First-principles data

orthorhombic BaSi in Cmcm by MACE-MPA-0 (machine-learned potential) => heat of formation -0.43 eV atom⁻¹; vs experiment: formation enthalpy = -100 kJ/mol (give or take 0.03, by Knudsen effusion)
trigonal BaGd2O3 in P-3m1 by PBEsol (remark: not the ground state) => heat of formation -2.87 eV atom⁻¹
monoclinic Sr5CaAg4Hg2 in C2/m by r2SCAN+SOC (remark: doubtful: it includes the strain energy of another functional's geometry) => heat of formation -0.37 eV atom⁻¹
orthorhombic MgHg3Se3Te in Pmm2 by PET-OMAD-S (machine-learned potential) => heat of formation -0.42 eV atom⁻¹
Cs3Bi3Te2SSe3 in Cm by PET-OMat-S (machine-learned potential) => heat of formation -0.71 eV atom⁻¹
Ti2NbBi in P4/mmm by PET-OMat-S (machine-learned potential) => heat of formation -0.12 eV atom⁻¹
rhombohedral TiSi4C5 in R3m by r2SCAN => heat of formation -0.30 eV atom⁻¹
wurtzite-stannite Cu2CdGeS4 in Pmn21 by r2SCAN => heat of formation -0.54 eV atom⁻¹